DFT results

Compound  Space group  System  Functional  Remark  E_form [eV per atom]  measured
YSn2  No. 63  -  MACE-MPA-0 (machine-learned potential)  -  -0.62  formation enthalpy -195 kJ/mol (give or take 0.043, at room temperature, by calorimetry)
VFe6Ir  P4/mmm  -  r2SCAN meta-GGA  doubtful  -0.14  -
LiO  No. 194  started as wurtzite  DFT-LDA  -  -1.06  Li2O2 (hexagonal, P63/mmc): formation enthalpy -632.62 kJ/mol (298 K)
Ni2P  No. 136  -  MACE-MPA-0 (machine-learned potential)  -  -0.15  Ni2P (P-62m): formation enthalpy -44 kcal/mol (298 K)
ordered CaPdSn1.5Ge0.5  No. 8  -  r2SCAN meta-GGA  -  -0.66  -
Hf2CrAg  P4/mmm  -  revTPSS  -  0.01  -
SnInBiTe4  -  sheet  PET-MAD-S 1.6 (machine-learned potential)  -  -0.31  -
Ba2PtCuSb2  No. 187  -  DFT (PBEsol)  -  -0.82  -
InGa2BN4  No. 115  -  WC  doubtful: it includes the strain energy of another functional's geometry  -0.24  -
MoCo  No. 166  -  DFT-LDA  not the ground state  0.21  -
Mg2LaInSi  No. 107  -  DFT (PBEsol)  -  -0.40  -
Ag2AuSn  No. 156  -  r2SCAN meta-GGA  -  0.11  -
LaCo2Ga2  No. 129  -  r2SCAN+rVV10  -  -0.29  -
CoRu7  No. 225  -  r2SCAN+rVV10  -  0.19  -
HfZrTiN2  Cm  -  r2SCAN+rVV10  doubtful: it includes the strain energy of another functional's geometry  -1.74  -
CaPb3  No. 221  -  DFT (PBEsol)  -  -0.36  -